r2SCAN predicts that Ba4RhRe2O12 in R3m has a mean net atomic charge of Ba from Bader analysis of 1.64 e, a mean net atomic charge of Rh from Bader analysis of 1.37 e, a mean net atomic charge of Re from Bader analysis of 2.87 e and a mean net atomic charge of O from Bader analysis of -1.14 e. r2SCAN gives SrPdGeN in P4/nmm a cell volume per atom of 17.9 A^3/atom. r2SCAN+U predicts that CaMn2HfO6 in R3 has an elastic stiffness constant C15 of 8.3 GPa. r2SCAN+U shifted to the HSE06 gap gives MgMnInO4 in P4122 an ordinary index no at 589 nm (E ⊥ c) of 2.10 and a refractive index for 589 nm light polarised parallel to the c-axis of 1.97. r2SCAN gives ScTiIr in Pnma an electric field gradient (EFG) Vzz at scandium nuclei of -1.47 ×10²¹ V/m², an electric field gradient asymmetry η at the scandium nucleus of 0.17, a Sc NQCC (absolute value) of 7.82 MHz, a highest nuclear quadrupole resonance frequency of scandium of 1.67 MHz, an electric field gradient (EFG) Vzz at titanium nuclei of 1.77 ×10²¹ V/m² and an electric field gradient asymmetry η at the titanium nucleus of 0.59. r2SCAN predicts that Li6MgO4 in P42/nmc has a CBM effective mass of 0.67 m_0. r2SCAN gives Pa4PuO10 in R-3m a Pa 6d projected DOS at the Fermi level (states/eV per Pa atom) of 0.051, a Pa 5f projected DOS at the Fermi level (states/eV per Pa atom) of 1.41, a Pu 6d projected DOS at the Fermi level (states/eV per Pu atom) of 0.034, a Pu 5f projected DOS at the Fermi level (states/eV per Pu atom) of 0.34 and an O 2p projected DOS at the Fermi level (states/eV per O atom) of 0.017. r2SCAN predicts that Li2Rh2P in P4/mbm has a density of states at the Fermi level of 0.27 per eV per atom. r2SCAN+rVV10 gives Sc3HfBi4 in Cmmm a mean net atomic charge of Sc from Bader analysis of 1.53 e, a mean net atomic charge of Hf from Bader analysis of 1.54 e and a mean net atomic charge of Bi from Bader analysis of -1.53 e. r2SCAN gives Zr9Co7In14 in Fm-3m an elastic stiffness constant C11 of 185 GPa, an elastic stiffness constant C12 of 67.7 GPa and an elastic stiffness constant C44 of 52.9 GPa. r2SCAN gives ThCr4Al8 in I4/mmm a resistivity × MFP, worst axis of 45.1 ×10⁻¹⁶ Ω m². r2SCAN gives NaBi(CO3)2 in Pmc2_1 an energy above the hull (EAH) of 5 meV per atom, a cohesive energy Ec of 5.16 eV atom⁻¹, a crystallographic density Dx of 4.95 g/cm³ and a formation enthalpy with spin-orbit coupling of -1.538 eV atom⁻¹. r2SCAN gives Mg7Zn2 in P-3m1 a reflectance at a wavelength of 450 nm of 88 %, a reflectance at a wavelength of 550 nm of 87 %, a reflectance at a wavelength of 633 nm of 87 % and a reflectance at a wavelength of 650 nm of 87 %. r2SCAN predicts that Pd7GaP2Te2 in I4/mmm has a Pd 4d electron count per atom (filled states) of 9.2, a barycentre of the filled part of the Pd 4d band referenced to the Fermi energy of -3.44 eV, a Ga 4s electron count per atom (filled states) of 1.3, a barycentre of the filled part of the Ga 4s band referenced to the Fermi energy of -6.39 eV, a Ga 4p electron count per atom (filled states) of 2.0 and a barycentre of the filled part of the Ga 4p band referenced to the Fermi energy of -3.84 eV. r2SCAN predicts that LaAgZn2Al in Imm2 has a width of the hyperbolic frequency range of 0.00 eV and an absorptive part ε2 of the interband dielectric function averaged from 800 to 2500 nm of 35. r2SCAN gives Y2Ni5Zn5 in Pmmm a free-carrier plasma energy without interband screening of 4.73 eV, a smallest eigenvalue of the unscreened plasma frequency tensor of 3.27 eV, a lowest plasmon excitation energy of 13.06 eV, a −Re(ε)/Im(ε) at a wavelength of 633 nm of 0.56, a solar absorptivity of the opaque material of 35 % and a fraction of daylight transmitted by a 10-nm-thick film of 36 %. r2SCAN predicts that HfZrCu2 in P4/mmm has a cell volume per atom of 17.1 A^3/atom. r2SCAN gives Ru2GaAl in Fm-3m a Ru 4d projected DOS at the Fermi level (states/eV per Ru atom) of 1.43, a Ga 4s projected DOS at the Fermi level (states/eV per Ga atom) of 0.010, a Ga 4p projected DOS at the Fermi level (states/eV per Ga atom) of 0.15 and an Al 3p projected DOS at the Fermi level (states/eV per Al atom) of 0.14. r2SCAN+rVV10 shifted to the HSE06 gap gives C14H15NO6 in P-1 a refractive index n (λ → ∞) of 1.73, an optical dielectric constant of 3.00, an optical constant n at 589 nm of 1.79, a long-wavelength refractive-index anisotropy of 0.313, an optical anisotropy Δn (589 nm) of 0.380 and an Abbe value of 16. r2SCAN+U predicts that Ca5V3O12 in Pnma has a cell volume per atom of 14.1 A^3/atom. r2SCAN+rVV10 shifted to the HSE06 gap gives C10H14ClN5O4 in P2_1/m a refractive index n (λ → ∞) of 1.75, an optical dielectric constant of 3.05, an optical constant n at 589 nm of 1.80, a long-wavelength refractive-index anisotropy of 0.348, an optical anisotropy Δn (589 nm) of 0.411 and an Abbe value of 18. r2SCAN predicts that WZnAl2 in I4/mmm has an elastic stiffness constant C11 of 281 GPa, an elastic stiffness constant C12 of 145 GPa, an elastic stiffness constant C13 of 69.6 GPa, an elastic stiffness constant C33 of 357 GPa, an elastic stiffness constant C44 of 118 GPa and an elastic stiffness constant C66 of 183 GPa. r2SCAN+rVV10 gives InGaSeS2 in Cmc2_1 a m*h,b of 0.63 m_0, a m*h,a of 1.4 m_0 and a c-axis hole mass mh,c of 1.5 m_0. r2SCAN predicts that RhZn15 in P-6m2 has a volume-normalised absorption cross-section of a small spherical particle in water over 400–700 nm of 8.9 μm²/μm³ and a volume-normalised absorption cross-section of a small spherical particle in water over 700–1350 nm of 3.8 μm²/μm³. r2SCAN shifted to the HSE06 gap+SOC gives Bi2WO6 in P42/mnm a calculated onset energy in excess of the band gap Eg of 0.31 eV, a lowest photon energy with direct absorption coefficient α_dir ≥ 10 μm⁻¹ of 2.65 eV, an α_dir(589 nm) of 0.00 per μm and an ideal solar cell efficiency for a 0.5 μm thick absorber with direct absorption only of 12.2 %. r2SCAN gives YRuAl in Pnma an average Bader volume of Y of 15.1 Å3, an average Bader volume of Ru of 30.8 Å3 and an average Bader volume of Al of 10.7 Å3. HSE06 gives SbAs (antimony arsenide) in P2_13 a calculated band gap Eg of 0.84 eV. In the lab, SbAs (R3m) shows a band gap of 0 eV (metallic, no gap). r2SCAN predicts that Y4C2TeSe in P-6m2 has an Y 4d projected DOS at the Fermi level (states/eV per Y atom) of 0.12, a C 2p projected DOS at the Fermi level (states/eV per C atom) of 0.037, a Te 5s projected DOS at the Fermi level (states/eV per Te atom) of 0.00, a Te 5p projected DOS at the Fermi level (states/eV per Te atom) of 0.21 and a Se 4p projected DOS at the Fermi level (states/eV per Se atom) of 0.017. r2SCAN+rVV10 gives antifluorite potassium chloroplatinate an average Bader volume of K of 21.1 Å3, an average Bader volume of Pt of 14.1 Å3 and an average Bader volume of Cl of 28.2 Å3. r2SCAN+SOC gives KMgInCl6 in P-31c a r²SCAN bandgap including SOC of 4.58 eV. r2SCAN predicts that Sr2Al2Si in C2/m (remark: metallic, and in good metals electrons carry most of the heat) has a Pugh's ductility index (B/G) of 1.32, a longitudinal elastic wave velocity (vl) of 5.36 km s⁻¹, a shear sound velocity of 3.29 km s⁻¹, an average sound velocity of 3.63 km s⁻¹, a Debye temperature θD of 356 K and a minimum lattice thermal conductivity κ_min of 0.72 W m⁻¹ K⁻¹. r2SCAN gives Y2Co2In2C in C2/m a first-neighbor distance r(Co–C) of 1.76 Å, a first-neighbor distance r(Co–In) of 2.54 Å and a first-neighbor distance r(Y–C) of 2.60 Å.